Formula & Space group & System & experimental value & Theory & Remark & Result \\
\hline
Ag2BO4Sc & I-4 & - & - & SevenNet-0 (machine-learned potential) & - & compression modulus 126 GPa \\
LaIn2AuO6 & P-1 & - & - & MACE-MPA-0 (machine-learned potential) & without LO-TO splitting & highest phonon wavenumber at q = 0 (without LO–TO splitting) 576 cm^-1 \\
AlAsPTl & Cc & - & - & DFT-PBEsol & - & me* 0.04 m_e \\
TiWZr & Imma & - & - & DFT-HSE06 & - & electronic density of states near the Fermi level (within about 0.2 eV) 1.083 states/eV per atom \\
Y3Ag2Al & P-3m1 & - & - & DFT (LDA) & - & ΔHf -0.40 eV per atom \\
Cd2GeSe4 & I-4 & - & - & HLE17 & - & me* 0.21 m_e \\
GeMnSr & P4/nmm & -1% uniaxial strain along [001] & unstrained GeMnSr (P4/nmm): a = 4.4, c = 7.52 Å (diffraction) & DFT-PBEsol & - & lattice parameter a 3.978 Å; c lattice constant 8.947 Å; crystallographic density Dx 5.049 g/cm³; mean nearest-neighbour distance 2.663 Å; minimum first-shell distance around Ge 2.421 Å; largest Ge–ligand distance in the first coordination shell 2.421 Å \\
Ag2AlO4Sc & P-3m1 & 1 + 1 superlattice & - & DFT-r2SCAN & - & me* 0.51 m_e \\
Bi2O4Sr3Te2 & R-3m & - & - & r2SCAN+D3(BJ) & - & hole effective mass (harmonic mean over directions) 0.256 m_e \\
AsGa5N4 & Imm2 & on the lattice of Al5N4As & - & HISS & - & calculated band gap Eg 0.00 eV \\
H4Rb4SSe2Te & Cm & - & - & optPBE-vdW & - & V/N 30.4 Å³/atom \\
CsIrTe2 & R-3m & - & - & AM05 & - & calculated Eg (direct) 0.941 eV \\
TiAuB & P-3m1 & - & - & MACE-MPA-0 (machine-learned potential) & - & wavenumber of the lowest-lying optical phonon at the Brillouin zone centre (negative if imaginary) 39.17 cm^-1 \\
ordered In0.25Ga0.25Al0.5Sb & Cm & - & - & DFT-r2SCAN & - & average Sb-site bond length (4 nearest neighbors) 2.712 Å \\
LaO2Rb & P6_3/mmc & - & - & r2SCAN+D4 & - & wavenumber of the lowest-lying optical phonon at the Brillouin zone centre (negative if imaginary) 38.03 cm^-1; direction-averaged optical dielectric constant 3.556; n_avg (long-wavelength limit, mean over directions) 1.886; birefringence (ne − no) -0.146 \\
Cu2IrTi & P4/mmm & - & - & SCAN & - & electronic density of states near the Fermi level (within about 0.2 eV) 0.789 states/eV per atom; Fermi velocity averaged over the Fermi surface 2.956 10⁵ m/s \\
wurtzite magnesium telluride & - & +4.5% shear strain between [11-20] and [1-100] & - & AM05 & - & strain energy Es 2.472 meV/atom; shear stress component 0.521 GPa \\
Ag2AsCuO4 & P1 & - & - & DFT-PBEsol & doubtful: the gap is so narrow that the bands may be crossed or inverted & calculated band gap Eg 0.10 eV \\
Cs2Se3Ti & Cmcm & - & - & DFT-HSE06 & - & calculated Eg (direct) 1.855 eV \\
BNbO4 & F-43m & +2% biaxial strain in the (001) plane, other dimensions held & - & DFT-PBEsol & - & calculated band gap Eg 4.25 eV \\
BeHg3S4 & I-42m & +1% biaxial strain in the (001) plane & - & DFT-HSE06 & - & V/N 22.5 Å³/atom \\
MgRh2In & R-3m & - & - & r2SCAN+rVV10 & - & V/N 15.4 Å³/atom \\
AlAs3GaIn & P3m1 & -1.5% uniaxial strain along [0001] & - & SCAN0 & - & calculated Eg (direct) 1.863 eV \\
Hf2MgPt2 & Immm & - & - & revTPSS & - & electronic density of states near the Fermi level (within about 0.2 eV) 0.761 states/eV per atom \\
ordered Hf0.5Zr0.5Au2CuZn2 & C2/m & - & - & SevenNet-l3i5 (machine-learned potential) & doubtful: it relaxed to a cell whose proportions differ from the given one's by over 8% & ΔHf -0.30 eV per atom \\
Ta2O5 (tantala) & Cmmm & - & Ta2O5 (phase not stated): thermal conductivity = 0.2 W/(m K) (thin film coating, photothermal displacement) & DFT-PBEsol & - & wavenumber of the lowest-lying optical phonon at the Brillouin zone centre (negative if imaginary) 10.23 cm^-1; mean phonon thermal conductivity κph at a temperature of 300 K 13.25 W m-1 K-1; lattice thermal conductivity (κxx + κyy + κzz)/3 at 300 K with one isotope per element 13.26 W m-1 K-1 \\
C3Si2Ti & P3m1 & at 5 GPa & - & DFT-r2SCAN & - & lattice parameter a 3.121 Å; c lattice constant 7.808 Å; crystallographic density Dx 3.530 g/cm³; mean nearest-neighbour distance 1.897 Å; minimum first-shell distance around C 1.866 Å; largest C–ligand distance in the first coordination shell 2.064 Å \\
AgCuFrRbTe2 & C2/m & - & - & SCAN+rVV10 & - & hole effective mass (harmonic mean over directions) 0.145 m_e \\
K2O6SnW & Fm-3m & - & - & DFT-r2SCAN & - & ΔHf -2.19 eV per atom \\
RuGeSi & P-62m & - & - & DFT-PBEsol & - & ΔHf -0.03 eV per atom \\
ordered In0.4Ga0.6As0.8P0.2 & I-4m2 & - & - & DFT-PBEsol & - & wavenumber of the lowest-lying optical phonon at the Brillouin zone centre (negative if imaginary) 48.66 cm^-1; mean phonon thermal conductivity κph at a temperature of 300 K 18.47 W m-1 K-1; κL perpendicular to c at 300 K 21.00 W m-1 K-1; lattice thermal conductivity (κxx + κyy + κzz)/3 at 300 K with one isotope per element 18.61 W m-1 K-1 \\
As2CaK2Mg & P-4m2 & - & - & DFT-r2SCAN & without LO-TO splitting & highest phonon wavenumber at q = 0 (without LO–TO splitting) 259 cm^-1 \\